formula; space group; case; method; remark; result; experimental value
Ti₃Fe₂Pd; P4/mmm; -; MACE-MPA-0 (machine-learned potential); -; ΔHf -0.45 eV atom⁻¹; -
ZnMg₄S₂Se₃; I4̄m2; -; HSE; -; calculated band-gap energy 3.63 eV; -
KUF₆; R3̄; -; r²SCAN; doubtful; bulk modulus 18 GPa; -
Sr₅BiPO₂; Cm; -; r²SCAN; -; "mass density 4.691 g/cc; unit-cell parameter a 15.70 Å; cell length b 4.861 Å; c 7.414 Å; β angle of the conventional unit cell 117.3 deg"; -
C₁₄H₁₆N₂Se₆; P1̄; at 4 GPa; PET-MAD-S 1.6+D3(BJ) (machine-learned potential); -; atomic volume 9.9 A^3/atom; -
InGa₄P₂N₂Sb; Cm; at 2.5 GPa; DFT-LDA; -; DOS within ~0.2 eV of EF 0.102 states/eV per atom; -
C₁₀H₁₀Br₂CdN₆O₂; P1̄; -; rVV10; doubtful; conduction-band effective mass 4.23 m_0; -
HfCuCd; P6̄2m; -; SevenNet-0 (machine-learned potential); doubtful: it relaxed to a cell whose proportions differ from the given one's by over 8%; "shear modulus (VRH average) 17.64 GPa; VRH-averaged elastic modulus E 50.38 GPa; elastic constant C11 138.9 GPa; elastic constant C12 101.6 GPa; elastic constant C13 112.4 GPa; elastic constant C33 119.0 GPa"; -
cubic antiperovskite Sr₃SiO; Pm3̄m; -; TASK; -; conduction-band effective mass 0.13 m_0; -
α-nickel molybdate; C2/m; biaxial ε∥ = +1.6%, (100) plane; HSE; -; "unit-cell parameter a 9.501 Å; cell length b 8.925 Å; c 7.752 Å; mass density 4.868 g/cc; mean nearest-neighbour distance 1.825 Å; shortest center-to-vertex distance in the Ni coordination polyhedron 2.010 Å"; NiMoO4 (C2/m): a = 9.566, b = 8.734, c = 7.649 Å (single crystal, 298 K, X-ray diffraction, on the paper's own axes)
AlGaS₃; R3m; -; N12; doubtful; harmonic mean of the directional hole effective masses 0.653 m_0; -
Ni₃Au₄; I4/mmm; uniaxial strain ∥ [100]: +1.2%; PET-OMat-S (machine-learned potential); -; atomic volume 14.8 A^3/atom; -
In2Ga2AsSb3; R-3m; -2.25% uniaxial strain along [0001]; r²SCAN; doubtful; DOS within ~0.2 eV of EF 0.565 states/eV per atom; -
SrAu2Zn2; P4/nmm; on the lattice of SrAu2Al2; r²SCAN; -; bulk modulus 74 GPa; -
TiW; P42/mmc; -; MACE-MPA-0 (machine-learned potential); -; atomic volume 16.1 A^3/atom; -
titanium monoxide; P6̄2m; biaxial ε∥ = -1.5%, (0001) plane; GGA-PBEsol; -; "ΔE vs. the undeformed cell 6.474 meV/atom; mean in-plane normal stress in the tension-positive convention -7.123 GPa"; -
Sr2Pt3LiSn4; P-4m2; -; SOGGA; doubtful; DOS within ~0.2 eV of EF 0.451 states/eV per atom; -
In₂Al₂P₃Sb; R3m; -; DFT-LDA; -; DOS within ~0.2 eV of EF 0.077 states/eV per atom; -
Hg₄Se₃S; Cm; -; HSE06+D3(BJ); -; "lowest photon energy hν with α ≥ 10 μm⁻¹ 3.110 eV; 589 nm refractive index 3.062; optical constant k at λ = 589 nm 0.003; 193 nm refractive index 1.482; optical constant k at λ = 193 nm 2.136"; -
mercurous fluoride; F4̄3m; -; HSE06+D3(BJ); -; "DOS within ~0.2 eV of EF 0.316 states/eV per atom; mean Fermi speed 7.810 10⁵ m/s"; -
Cu₂Ge₂PBi₃; C2; lattice fixed to that of Cu₂Sn₂PBi₃; WC; -; DOS within ~0.2 eV of EF 0.291 states/eV per atom; -
titanium disulfide; C2/m; -; r²SCAN+D3(BJ); -; minimum pair distance r_min around Ti sites 2.172 Å; -
C34H16; P21/c; -0.75% biaxial strain in the (001) plane; HSE06+D3; -; calculated band-gap energy 1.98 eV; -
strontium arsenide; Immm; -; PET-OMat-S (machine-learned potential); -; ΔHf -1.02 eV atom⁻¹; Sr3As2 (phase not stated): formation enthalpy -147.3 kcal/mol (298 K)